Calculated properties

Formula; Space group; Case; experimental value; Theory; Result
ThNI; No. 164; -; -; r²SCAN+rVV10; volume per atom 27.7 Å³ per atom
CrReO5; P4/n; -; -; r2SCAN; "volumetric mass density 6.11 g/cm^3; energy relative to the most stable decomposition products 190 meV atom⁻¹; cohesive energy 5.37 eV per atom; D(EF) 0.10 per eV per atom"
ZrCu2As2; P-3m1; -; -; r2SCAN; volume per atom 17.1 Å³ per atom
HgZnS2; I-42d; -; -; HSE06; theoretical direct band gap 1.66 eV
CsInHfF6; No. 156; -; -; HSE06; magnetic moment 0.00 μB per atom
Li2NiGe; No. 216; -; -; derived from the RPA on formation and cohesion (on PBEsol's orbitals); RPA formation energy per Li atom -0.70 eV
U3B16; No. 38; -; -; PBE; "maximum local magnetic moment 1.38 μ_B; volume magnetization μ0M 0.25 T; absolute spin polarisation at the Fermi level 38 %; energy of the lowest non-ferromagnetic order relative to the ferromagnetic state 13 meV per magnetic atom"
CoPS; Pmn21; -; -; r2SCAN; formation enthalpy -0.61 eV per atom
Cu2Mg2Se2S; No. 164; spin-unpolarized; -; HSEsol; volume per atom 17.5 Å³ per atom
K2NaAlN2; No. 72; -; -; HSE06; theoretical direct band gap 2.36 eV
LiY2CuSe4; R-3m; -; -; r2SCAN; volume per atom 23.1 Å³ per atom
MgGeB2O6; No. 15; -; -; r2SCAN; theoretical band gap 5.07 eV
Cs2BaS2; No. 72; -; -; r2SCAN; magnetic moment 0.00 μB per atom
CaV2O6; C2/m; -; -; r²SCAN+U; "modulus of rigidity 29 GPa; E 69 GPa"
CoSnO3; No. 161; -; -; r2SCAN; magnetic moment 0.00 μB per atom
KLa2NbO6; No. 12; -; -; HSE06; theoretical direct band gap 5.27 eV
LiBO2; Pnma; -; LiBO2 (P21/c): volume 9.26 Å³/atom (diffraction); r²SCAN+rVV10; volume per atom 9.3 Å³ per atom
Sc2MgAl; Cmcm; -; -; r2SCAN; formation enthalpy -0.29 eV per atom
LaCoN; P63/mmc; -; -; r2SCAN; "volumetric mass density 5.93 g/cm^3; cohesive energy 5.23 eV per atom; D(EF) 0.714 per eV per atom"
Ag2BeSiO4; No. 82; -; -; HSE06; theoretical direct band gap 3.08 eV
Cs5AuTe2; No. 166; -; -; PBE; "volumetric mass density 3.77 g/cm^3; energy relative to the most stable decomposition products 19 meV atom⁻¹; cohesive energy 2.27 eV per atom"
Mn2MoO4; No. 227; double counting: following, kelvin: 600; -; PBEsol+DMFT at 600 K, paramagnetic; "paramagnetic DFT+DMFT gap 1.3 eV; largest long-lived local moment along one axis in paramagnetic DMFT 4.8 μ_B; largest unscreened (instantaneous) local moment along one axis within DMFT 4.83 μ_B"
ZrOSe; No. 164; -; -; HSE06+D3; formation enthalpy -2.32 eV per atom
C3S2BrCl3; P21/m; -; -; r²SCAN+D4; magnetic moment 0.00 μB per atom